Computed values

- half-Heusler VRuSb (space group F-43m), (110) surface, 8.4 Å film: hybrid DFT (HSE06) calculated band gap 0.63 eV
- LiTiSi₂O₆(001) slab (space group C2/c, No. 15), 5.0 Å film: r2SCAN+D3(BJ) calculated band gap 1.38 eV
- indium hafnium oxide In₂HfO₅ (space group Cmcm, No. 63), (001) face, 5.4 Å film: GW (G₀W₀@PBEsol) calculated band gap 3.46 eV
- In₄Al₂AsSb₅ (space group C2, No. 5): r2SCANh calculated band gap 0.99 eV
- Ta-Nb-Mo-W compound TaNb₂Mo₂W₆ (space group Cm, No. 8): hybrid DFT (HSE06) calculated band gap 0.00 eV
- Sc-Pt-Ga compound ScPtGa (space group Pnma, No. 62), (010) face, 4.3 Å film: r2SCAN+SOC calculated band gap 0.00 eV
- Ga2SiO5 (space group Cmcm): hybrid DFT (HSE06) calculated band gap 5.13 eV
- indium chromium aluminum oxide In₂CrAlO₆ (space group R3, No. 146): hybrid DFT (HSE06) calculated band gap 3.30 eV
- CaYAgS3 (space group P21/m), (100) surface, 14.6 Å film: HISS calculated band gap 2.20 eV
- yttrium cobalt manganese oxide Y₂CoMnO₆ (space group P2₁/c, No. 14): HSE12s calculated band gap 2.94 eV
- ordered NaSbSe₀.₅S₁.₅ (space group Pm, No. 6): CAM-B3LYP calculated band gap 4.00 eV
- BaSrPtGe (space group R3m), (11-20) surface, 8.8 Å film: hybrid DFT (HSE06) calculated band gap 0.00 eV
- strontium calcium indium germanide SrCa₂In₂Ge (space group Cmcm, No. 63), (010) face, 5.8 Å film: hybrid DFT (HSE06) calculated band gap 0.00 eV
- Co2Ge3 (space group C2/c), (010) surface, 4.9 Å film: hybrid DFT (HSE06) calculated band gap 0.00 eV
- Nb-Mo-Ni compound Nb₂MoNi (space group P4/mmm, No. 123), (110) face, 4.5 Å film: hybrid DFT (HSE06) calculated band gap 0.00 eV
- Mg-In-Sn compound Mg₅In₂Sn₂ (space group C2/m, No. 12), (001) face, 6.2 Å film: r2SCAN+SOC calculated band gap 0.00 eV
- Mg-Ir-Pt-Al compound Mg₄IrPtAl₂ (space group P6̄m2, No. 187), (112̄0) face, 8.6 Å film: DFT (r2SCAN) calculated band gap 0.00 eV
- calcium platinum silicide CaPtSi (space group P2₁3, No. 198), (001) face, 9.5 Å film: rMS-RPBEl calculated band gap 0.00 eV
- magnesium vanadium iodide Mg₂VI₆ (space group P3̄1m, No. 162), ultrathin sheet, 1 layer: HSE12 calculated band gap 4.60 eV
- La-Ni-Zn compound La₂Ni₂Zn (space group C2/m, No. 12): HSE12 calculated band gap 0.00 eV
- vanadium selenide V₂Se₃ (space group P2₁/m, No. 11), (010) face, 9.8 Å film: DFT (r2SCAN) calculated band gap 0.28 eV
- Y4InSe3 (space group I4/mmm): hybrid DFT (HSE06) calculated band gap 0.00 eV
- Ni8Cu3 (space group C2/m), (100) surface, 7.5 Å film: hybrid DFT (HSE06) calculated band gap 0.00 eV
- Sc-Au-In compound Sc₂Au₆In (space group C2/m, No. 12), (010) face, 15.0 Å film: DFT (r2SCAN) calculated band gap 0.00 eV
- Ba2YTaO6 (space group I4/m), (100) surface, 11.8 Å film: hybrid DFT (HSE06) calculated band gap 4.91 eV; vs lab value: bulk Ba2YTaO6 (Fm-3m): band gap 4.6 eV (powder, diffuse reflectance)
- Ca-Mg-Cu compound CaMgCu (space group P4/nmm, No. 129): DFT (LDA) calculated band gap 0.00 eV
- zinc titanium tin oxide Zn₂TiSnO₆ (space group R3, No. 146): DFT (LDA) calculated band gap 2.64 eV
- calcium lanthanum sulfide CaLaS₂, thin film exposing the (110) face, about 12 Å thick ({100} on the underlying cubic axes), with Sr for the outermost Ca: PBEsol+SOC calculated band gap 0.00 eV
- Lu-Au compound LuAu₃ (space group Pmmn, No. 59), (100) face, 9.8 Å film: DFT (r2SCAN) calculated band gap 0.00 eV
- SiSTe (space group P21/c), sheet, 2 layers: HSE06+D3 calculated band gap 2.94 eV
- Au-Ga-Sn compound Au₈Ga₃Sn₂ (space group C2/m, No. 12), (100) face, 20.0 Å film: DFT-PBEsol calculated band gap 0.00 eV
- ordered In₀.₅Ga₀.₂₅Al₀.₂₅Te(100) slab (space group I4̄2m, No. 121), 12.4 Å film: HISS calculated band gap 0.68 eV